We ran GFN1-xTB (tight binding) on CuPt-ordered In0.5Ga0.5P (at a pressure of 1.5 GPa) and found that its min. optical phonon freq. at Γ (imag. as negative) is 50.67 cm⁻¹.
When ordered InSe0.75S0.25 (Cm, No. 8) ((100)-plane biaxial strain: +3%) is calculated with PET-MAD-S 1.6+D3(BJ) (machine-learned potential), the mean atomic volume is 29.6 Å³ per atom.
We ran PET-OMAD-S (machine-learned potential) on Br3Cl3Cs2Ti (R3m, No. 160) (at a pressure of 4.5 GPa) and found that its mean atomic volume is 25.8 Å³ per atom.
We ran PET-OMat-S (machine-learned potential) on MgSc2Ga2 (P4/mbm) (remark: doubtful: it relaxed to a cell whose proportions differ from the given one's by over 8%) and found that its mean atomic volume is 20.1 Å³ per atom. In experiments on it, the volume is 20.07 Å³/atom (293 K, diffraction).
We ran SCAN on a two-dimensional crystal of ordered Sc2S1.5Se1.5 and found that its conduction band minimum below the vacuum level is 5.03 eV.
When CN2Ta2W (Amm2, No. 38) is calculated with PET-OMAD-S (machine-learned potential), the mean atomic volume is 11.2 Å³ per atom.
We ran DFT (PBE) on CeP12Ru4 (Im-3, No. 204) and found that its mean atomic volume is 15.7 Å³ per atom.
We ran PBE0 on ZnCO3 (R-3c) (on the lattice of MnCO3) and found that its calculated direct band gap is 7.028 eV.
When hcp Ru (P63/mmc) (+1.5% biaxial strain in the (10-10) plane, other dimensions held) is calculated with PET-OMAD-S (machine-learned potential), the strain energy per atom is 14.15 meV/atom and the half-trace of the in-plane stress tensor (compression negative) is 11.05 GPa.
When O4SiZn2 phase II ((001)-plane biaxial strain: -0.75%) is calculated with rigid-ion Morse (force field), the mean atomic volume is 11.3 Å³ per atom. Measurements on unstrained O4SiZn2 (R-3) find a volume of 12.46 Å³/atom (diffraction).
We ran DFT (PBEsol) on AlC2Cr4Pb (P-6m2, No. 187) and found that its D_calc is 8.028 g/cm3, its mean NN distance is 2.171 Å, its unit cell dimension a is 2.965 Å, its lattice parameter c is 12.66 Å and its average nearest-neighbor distance at the 12-coordinate Pb site is 2.926 Å.
When 2H-Si ((0001)-plane biaxial strain: -2.25%) is calculated with r2SCAN meta-GGA (remark: without LO-TO splitting), the maximum zone-center phonon frequency (no LO-TO splitting) is 535 cm⁻¹. In experiments on unstrained Si (4-layer polytype, P63/mmc), the highest zone-centre phonon is 516 cm⁻¹ (powder, Raman at room temperature).